Computed values

At the DFT-HSE06 level, PdZn₂Cl₆ (C2/c, No. 15) shows a theoretical minimum vertical gap between the valence and conduction bands of 3.21 eV and a theoretical band gap with SOC of 3.13 eV.
At the DFT-HSE06 level, Mg(IO3)2·4H2O (P21/c) shows a theoretical minimum vertical gap between the valence and conduction bands of 5.77 eV, a theoretical band gap with SOC of 5.61 eV and a theoretical E_g^dir (with SOC) of 5.69 eV.
According to DFT-HSE06, ScSrKSi₂O₇ (P2₁/c, No. 14) has a theoretical minimum vertical gap between the valence and conduction bands of 6.75 eV and a theoretical band gap with SOC of 6.75 eV.
At the DFT-HSE06 level, AuPbAsO₄ (P2/c, No. 13) shows a theoretical minimum vertical gap between the valence and conduction bands of 2.28 eV, a theoretical band gap with SOC of 2.00 eV and a theoretical E_g^dir (with SOC) of 2.00 eV.
According to DFT-HSE06, BaMn2Ru4O11 (C2/c) has a theoretical minimum vertical gap between the valence and conduction bands of 0.60 eV.
According to DFT-HSE06, K5EuTaP4 (Cc) has a theoretical minimum vertical gap between the valence and conduction bands of 1.82 eV.
At the DFT-HSE06 level, Sn₃WP₆O₂₄ (R3, No. 146) shows a theoretical minimum vertical gap between the valence and conduction bands of 4.22 eV, a theoretical band gap with SOC of 4.09 eV and a theoretical E_g^dir (with SOC) of 4.10 eV.
According to DFT-r2SCAN, NaRb₂BO₃ (C2, No. 5) has a theoretical minimum vertical gap between the valence and conduction bands of 3.49 eV.
According to DFT-r2SCAN, NpFr₃F₇ (Cm, No. 8) has a theoretical minimum vertical gap between the valence and conduction bands of 1.97 eV and a theoretical band gap with SOC of 1.81 eV.
At the r²SCAN+U level, Cr2O3 (Ia-3) shows a theoretical minimum vertical gap between the valence and conduction bands of 1.88 eV. In experiments on Cr2O3 (corundum, R-3c), the smallest direct gap is 3.2 eV (film, 300 K, UV-Vis-IR absorption).
At the DFT-HSE06 level, C₁₄H₂₀O₃ (P1̄, No. 2) shows a theoretical minimum vertical gap between the valence and conduction bands of 5.80 eV and a theoretical band gap with SOC of 5.76 eV.
At the DFT-HSE06 level, SnBeTl₂S₄ (I4̄, No. 82) shows a theoretical minimum vertical gap between the valence and conduction bands of 2.99 eV, a theoretical band gap with SOC of 2.18 eV and a theoretical E_g^dir (with SOC) of 2.71 eV.
According to DFT-HSE06, Mn₂CuO₄ (Imma, No. 74) has a theoretical minimum vertical gap between the valence and conduction bands of 1.97 eV.
At the r²SCAN+U level, La2CoGeO6 (R-3) shows a theoretical minimum vertical gap between the valence and conduction bands of 3.28 eV.
According to DFT-HSE06, BeNaBO₃ (P1̄, No. 2) has a theoretical minimum vertical gap between the valence and conduction bands of 6.73 eV and a theoretical band gap with SOC of 6.65 eV.
At the DFT-HSE06 level, GaScCaS₄ (Imma, No. 74) shows a theoretical minimum vertical gap between the valence and conduction bands of 1.05 eV and a theoretical band gap with SOC of 1.05 eV.
At the r²SCAN+rVV10 level, Rb₅H₃Cl₂ (C2/m, No. 12) shows a theoretical minimum vertical gap between the valence and conduction bands of 3.73 eV.
At the DFT-r2SCAN level, CuPbP₂O₇ (P2₁/c, No. 14) shows a theoretical minimum vertical gap between the valence and conduction bands of 1.74 eV and a theoretical band gap with SOC of 1.71 eV.
At the DFT-HSE06 level, C₉H₁₄AgN₅S₃ (P6₃/m, No. 176) shows a theoretical minimum vertical gap between the valence and conduction bands of 4.33 eV and a theoretical band gap with SOC of 4.29 eV.
According to DFT-HSE06, KRb₃O₂ (C2/m, No. 12) has a theoretical minimum vertical gap between the valence and conduction bands of 3.02 eV and a theoretical band gap with SOC of 2.86 eV.
At the DFT-HSE06 level, GdVO3 (P-1) shows a theoretical minimum vertical gap between the valence and conduction bands of 2.96 eV.
At the DFT-HSE06 level, Ho₂SmPmN₄ (P2/m, No. 10) (remark: 4f levels left out) shows a theoretical minimum vertical gap between the valence and conduction bands of 0.71 eV.
At the DFT-HSE06 level, IrNiTl₂O₆ (C2/m, No. 12) shows a theoretical minimum vertical gap between the valence and conduction bands of 0.46 eV.
According to r²SCAN+rVV10, K2SnHCl5 (Cmc21) has a theoretical minimum vertical gap between the valence and conduction bands of 3.01 eV and a theoretical band gap with SOC of 2.83 eV.
According to DFT-HSE06, BeRbP (C2/m, No. 12) has a theoretical minimum vertical gap between the valence and conduction bands of 2.80 eV and a theoretical band gap with SOC of 2.71 eV.
According to DFT-HSE06, InMgAgF₆ (P4₂nm, No. 102) has a theoretical minimum vertical gap between the valence and conduction bands of 3.86 eV and a theoretical band gap with SOC of 3.55 eV.
According to DFT-HSE06, Au₂SrS₂ (I4₁/amd, No. 141) has a theoretical minimum vertical gap between the valence and conduction bands of 2.42 eV, a theoretical band gap with SOC of 2.15 eV and a theoretical E_g^dir (with SOC) of 2.15 eV.
At the DFT-HSE06 level, C₁₂H₁₄O₆ (C222₁, No. 20) shows a theoretical minimum vertical gap between the valence and conduction bands of 5.08 eV and a theoretical band gap with SOC of 5.06 eV.
According to DFT-HSE06, C4H4N6S4Zn (P212121) has a theoretical minimum vertical gap between the valence and conduction bands of 4.14 eV and a theoretical band gap with SOC of 4.14 eV.
At the r²SCAN+U level, WFe₂Ba₃O₉ (P3̄m1, No. 164) shows a theoretical minimum vertical gap between the valence and conduction bands of 2.86 eV and a theoretical band gap with SOC of 2.75 eV.
According to DFT-HSE06, Ag5AlF8 (I-4) has a theoretical minimum vertical gap between the valence and conduction bands of 2.36 eV and a theoretical band gap with SOC of 2.21 eV.
At the DFT-HSE06 level, Li2PbThSe4 (P2/m) shows a theoretical minimum vertical gap between the valence and conduction bands of 2.05 eV, a theoretical band gap with SOC of 1.71 eV and a theoretical E_g^dir (with SOC) of 2.02 eV.